Hf<sub>2</sub>NbGe<sub>2</sub> (P4/mbm) | revTPSS (remark: doubtful: it includes the strain energy of another functional's geometry) | formation enthalpy: -0.8 eV per atom
BaSiOSe<sub>2</sub> (P2<sub>1</sub>2<sub>1</sub>2<sub>1</sub>) | HSE06 hybrid DFT | formation enthalpy: -2.0 eV per atom
VPt3 (P63/mmc), spins ferromagnetic | HSE06 hybrid DFT | formation enthalpy: -0.6 eV per atom [observed: VPt3 (I4/mmm): formation enthalpy -110 kJ/mol (direct synthesis calorimetry at 1473 K)]
InAg2Sn4 (C2/m) | GGA-PBEsol | formation enthalpy: 0.0 eV per atom
CaMoF<sub>6</sub> (Fm-3m) | DFT-LDA (remark: doubtful: it includes the strain energy of another functional's geometry) | formation enthalpy: -3.2 eV per atom
Ba2CdZnO2S2 (P3m1) | DFT-LDA | formation enthalpy: -2.0 eV per atom
Sc<sub>2</sub>AgGa<sub>2</sub> (P4/mbm) | HSE06 hybrid DFT | formation enthalpy: -0.6 eV per atom
AgPSe (Pnma) | DFT-LDA (remark: doubtful: it includes the strain energy of another functional's geometry) | formation enthalpy: 0.0 eV per atom